NiPtS2 (space group No. 53) was studied in r²SCAN with spin-orbit coupling, where its signed inversion gap at the r2SCAN level (positive if normal, negative if inverted) equals 1.24 eV.
a MnGeO4(1 0 0) slab (space group No. 65) was studied in r²SCAN, where its E_surf equals 1.29 J m-2.
Within HSEsol, stannite Cu2HgSiTe4 is found to have a volume of 27.2 A^3/atom.
Within HSE, NiGe4As2 (space group No. 62) is found to have a calculated band gap of 0.00 eV.
Within r²SCAN+rVV10, KHgSb (space group No. 194) is found to have a magnetic moment of 0.00 μ_B/atom.
Within r²SCAN+rVV10, BiSb (space group P63mc) is found to have a magnetic moment of 0.00 μ_B/atom.
Y7In2CN4 (space group No. 164) (spin-orbit: if heavy) was studied in anisotropic Eliashberg theory in r²SCAN, where its T_c (anisotropic Eliashberg, r2SCAN, any SOC correction included) equals 2.0 K.
CaSnS3 (space group Pnma) was studied in HSE06+D3, where its ΔE_f equals -1.27 eV/atom.
Within r²SCAN+rVV10, CsSbTe4 (space group No. 11) is found to have a volume of 37.1 A^3/atom.
CuAu3Ga2Al2Te8 (space group No. 3) was studied in r²SCAN, where its calculated density equals 6.62 g/cm^3, its ΔE vs. competing phases equals 31 meV per atom and its cohesive energy equals 3.14 eV/atom.
Within an optimally tuned hybrid (PBE-based, with a spin-orbit correction), Bi3S4Cl (space group No. 12) is found to have a calculated band gap indirectness (E_dir − E_g) from the optimally tuned hybrid of 0.02 eV.
Within r²SCAN+U, Na6Cu3Ti2SnO12 (space group No. 12) is found to have a compression modulus of 110 GPa.
Within Boltzmann equation in r²SCAN, Fe8OsAl6Si9 (space group No. 2) (temperature: 300, grain: 50) is found to have an average phonon linewidth-to-frequency ratio at room temperature from the Boltzmann transport equation with r2SCAN of 0.82 % and a relative coherence contribution to the lattice thermal conductivity at room temperature (BTE, r2SCAN) of 7.99 %.
Within HSE, ZnGe3Sb2 (space group P-421m) is found to have a calculated band gap of 0.00 eV.
MgSiN2 (space group No. 26) was studied in r²SCAN, for one domain at 0 K, where its magnitude of the longitudinal piezoelectric coefficient d_33 along c equals 5.8 pC/N.
Measurements on PbCO3 (Pnma) find a band gap of 4.4 eV. PbCO3 (space group No. 155) was studied in rev-vdW-DF2, where its calculated band gap equals 3.11 eV.
FeCrO3 (space group No. 148) was studied in HSE (remark: without scattering by spins), where its κ_lat (a axis, 300 K, HSE06 BTE) equals 15.38 W/m·K, its lattice contribution to the thermal conductivity along b at room temperature (Boltzmann transport, HSE06 hybrid functional) equals 15.38 W/m·K, its lattice thermal cond. κ_latt ∥ c (T = 300 K, HSE06, Boltzmann eq.) equals 15.36 W/m·K, its κ_L,avg (300 K, isotopically pure, BTE, HSE06) equals 15.43 W/m·K and its maximum directional lattice thermal conductivity κ_lat at room temperature (BTE with HSE06 force constants) equals 15.38 W/m·K.
Within r²SCAN, Rb2Ba2Mg7Ga4F24 (space group No. 227) is found to have a ΔE_f of -3.34 eV/atom.
Within r²SCAN, BiSc6Se5 (space group No. 12) is found to have an intraband plasma energy at the r2SCAN level of 3.42 eV, a line resistivity at 8 nm linewidth and 300 K (square cross-section, r2SCAN) of 86.9 μΩ cm, a phonon-limited electrical resistivity at 77 K from the Ziman formula of 13.79 μΩ cm, a τ_Drude (300 K, r2SCAN) of 5.5 fs, a temperature coefficient of the phonon-limited resistivity at room temperature in r2SCAN of 0.353 % per K and a r2SCAN electrical resistivity anisotropy ratio (max/min) of 1.54.
Experimentally, YSn2 (Cmcm) has a formation enthalpy of -195 kJ/mol (give or take 0.043, at room temperature, by calorimetry). YSn2 (space group No. 63) was studied in rev-vdW-DF2, where its ΔE_f equals -0.67 eV/atom.
Within r²SCAN, Ag3Zn3In (space group No. 107) is found to have a transport spin polarization (negative if minority spins dominate) of 0.00 %, a minimum plasma frequency over all directions of 6.64 eV, an ω_p (maximum over directions) of 8.06 eV, a resistivity–mean free path product of 11.5 10⁻¹⁶ Ω m², a ρλ along the best axis of 10.4 10⁻¹⁶ Ω m² and a resistivity–mean free path product along the least favorable axis of 14.4 10⁻¹⁶ Ω m².
a HfSnS3(1 0 1) slab (space group No. 62) was studied in r²SCAN+rVV10, where its E_surf equals 0.29 J m-2.
Within HSE, ilmenite-type CaSnO3 is found to have a maximum directional lattice thermal conductivity κ_lat at room temperature (BTE with HSE06 force constants) of 13.37 W/m·K.
ZnGa3 (space group No. 221) was studied in r²SCAN, where its calculated density equals 6.75 g/cm^3, its ΔE vs. competing phases equals 129 meV per atom, its cohesive energy equals 2.37 eV/atom and its DOS at the Fermi level equals 0.30 per eV per atom.
an Y3Re5In(0001) slab (space group No. 194) was studied in r²SCAN, where its E_surf equals 1.56 J m-2.
Within HSE, NaRhGeO4 (space group No. 59) is found to have a calculated smallest direct gap of 3.60 eV.
Within r²SCAN, PdAu2Be3 (space group Cmcm) is found to have a ΔE_f of -0.27 eV/atom.
Pd3Zn4 (space group Immm) (spin-orbit: if heavy) was studied in r²SCAN, where its smallest principal value of the phonon-limited resistivity tensor at room temperature equals 4.87 μΩ cm, its electrical resistivity anisotropy ratio (max/min) equals 1.74, its r2SCAN Ziman electron-phonon resistivity at 77 K, SOC-corrected where applicable equals 1.24 μΩ cm, its r2SCAN phonon-limited temperature coefficient of resistivity α at room temperature with any correction for spin-orbit coupling equals 0.350 % per K, its Drude relaxation time at room temperature (r2SCAN, with any spin-orbit correction) equals 16.0 fs and its Drude plasma frequency from r2SCAN, SOC-corrected where applicable equals 6.85 eV.
La3Ga2Al3O12 (space group I41/acd) was studied in HSE, where its calculated band gap equals 5.18 eV.
a HfTeS(2 0 -1) slab (space group No. 10) was studied in r²SCAN+rVV10, where its WF equals 5.01 eV.
KHgAuSnTe4 (space group No. 5) was studied in DD-RSH-CAM with spin-orbit coupling, where its calculated band gap equals 1.62 eV.
Within r²SCAN+rVV10 with independent particles and G0W0's gap, where absorption reaches 1 per μm, NaGaAs4 (space group No. 62) (gap: G0W0, wavelength: 589, thickness: 30) is found to have an optical absorption edge taken at α = 1 μm⁻¹ of 1.17 eV.